Calculated properties

PBE+D3(BJ) run on hexagonal MoTaSe₄ [P6̄m2, No. 187], uniaxial strain ∥ [112̄0]: +2% finished: volume per atom = 20.8 Å^3/atom
PET-OMat-S (machine-learned potential) run on cubic Ni₄ReEr [F4̄3m, No. 216] (remark: without LO-TO splitting) finished: maximum zone-center phonon frequency (no LO-TO splitting) = 347 cm^-1
RPBE run on rhombohedral Sr₂BaP₂O₈ [R3̄m, No. 166], ε_biax = +1.5% in the (0001) plane finished: average electron effective mass = 0.43 m₀
vdW-DF-cx run on orthorhombic Pb₂SbNbO₆ [Pmm2, No. 25] finished: direction-averaged hole mass mh (harmonic mean) = 1.338 m₀
DFT-r2SCAN run on monoclinic AlGaNP [Cm, No. 8], ε_biax = -1.6% in the (001) plane finished: distance from P to its farthest first-shell neighbor = 2.381 Å, εzz (z normal to the (001) plane) = 1.304 %
SevenNet-l3i5 (machine-learned potential) run on rhombohedral FeBiO₃ [R3c, No. 161], ε_biax = +1% in the (101̄0) plane finished: volume per atom = 13.1 Å^3/atom [experiment: unstrained FeBiO3 (R3c): volume 12.46 Å³/atom (298 K, diffraction)]
SevenNet-0 (machine-learned potential) run on monoclinic Ta₂ZrC₃ [P2₁/m, No. 11] finished: volume per atom = 11.8 Å^3/atom
PET-OMat-S (machine-learned potential) run on orthorhombic NbHf₂TiO₈ [Cmm2, No. 35] finished: volume per atom = 12.1 Å^3/atom
DFT-PBE run on rhombohedral SnMgO₃ [R3m, No. 160] finished: volume per atom = 13.9 Å^3/atom
DFT-PBE run on trigonal CuGe₂SnO₅ [P3m1, No. 156] finished: DOS within ~0.2 eV of EF = 0.243 states/eV per atom, degree of spin polarisation around EF = -28.60 %, maximum local spin moment = 0.110 Bohr magnetons
DFT-PBE run on monoclinic ordered HfGe₀.₅Si₀.₅O₄ [C2, No. 5] finished: lowest zone-center optical phonon frequency (negative if imaginary) = -64.46 cm^-1
DFT-PBEsol run on Mn6ZnSnC2 [P4/mmm], +1.2% uniaxial strain along [100] finished: calculated energy gap = 0.00 eV